LAK gives the Ag$_2$LiCl$_2$Br (11$\bar{2}$0) surface (P3m1) (7.7 Å film) an E$_{vac}$ − E$_{VBM}$ of 6.52 eV. r2SCAN+D3(BJ)-ATM predicts that H substituting for O (next to 2 Ta) in TaNbO5 (Pm) (1 in 20) (remark: doubtful: it includes the strain energy of another functional's geometry) has a substitutional energy of 4.15 eV. PBE+D3 gives the Ge$_7$C (010) surface (Cm) (5.7 Å film) a density of states N(E) averaged over approximately E$_F$ ± 0.2 eV of 0.292 states/eV per atom. PET-OMat-S (machine-learned potential) gives the Nb$_2$CN (100) surface (C2/m) (20.0 Å film) a surface energy of 1.08 J m⁻². DFT-LDA gives a two-dimensional crystal of MoSeTe (P$\bar{3}$m1) (3 layers) (remark: doubtful) an E$_{vac}$ − E$_{VBM}$ of 4.91 eV. GGA-PBEsol predicts that NaLiGeTeO6 (R3) has a formation energy of -1.67 eV atom⁻¹. GGA-PBEsol predicts that the (110) surface of rock-salt SnSe (Fm-3m) (8.4 Å film) has an EA of 3.95 eV. Experimentally, SnSe (orthorhombic (GeS-type, Pnma)) has an electron affinity of 4.03 eV ((100) face, photoemission plus optical absorption). HSE06@PBE predicts that a (001) film of CsI (about 12 Å thick, with Ag for the outermost Cs) has an E$_{vac}$ − E$_{VBM}$ of 7.12 eV.